Computed values

formula; space group; method; equilibrium volume at 300 K (r2SCAN + phonons) [Å^3/atom]; experiment
GaTi3N2; #194; r2SCAN, at 300 K with vibrations; 11.88; -
Be2SiO4; I-42d; r2SCAN, at 300 K with vibrations; 8.21; Be2SiO4 (R-3): volume 8.85 Å³/atom (diffraction)
Mg2Ni4SnSb; #123; r2SCAN, at 300 K with vibrations; 14.50; -
MnNiZn; Cmcm; r2SCAN, at 300 K with vibrations; 12.65; -
Ba4Ta6O19; #197; r2SCAN, at 300 K with vibrations; 15.51; -
hexagonal Li3P; P63/mmc; r2SCAN+rVV10, at 300 K with vibrations; 14.97; volume 14.63 Å³/atom (167 K, diffraction)
BeGeN2; #33; r2SCAN, at 300 K with vibrations; 9.29; -
CrNiSb2; #164; r2SCAN, at 300 K with vibrations; 19.47; -